Simulation summary

## zinc-blende BP [F-43m], -3% uniaxial strain along [110]
HSE06@PBE results
calculated smallest direct gap: 3.782 eV
observed: BP (F-43m): smallest direct gap = 4.25 eV (film, photo- and electroreflectance)

## K₅AuAs₂ [P6₃/mmc, No. 194], (101̄0) biaxial strain, ε = +1.6%
CHGNet 0.3.0 (machine-learned potential) results
volume: 35.7 Å³ per atom
observed: unstrained K5AuAs2 (P63/mmc): volume = 34.15 Å³/atom (diffraction)

## BaSr2O3 [P-3m1]
RPBE results
remark: doubtful: it includes the strain energy of another functional's geometry
formation energy: -2.43 eV per atom

## beta-InSe
optB88-vdW results
elastic constant C33: 34.48 GPa
elastic constant C44: 7.56 GPa
Poisson's ratio (Hill average): 0.285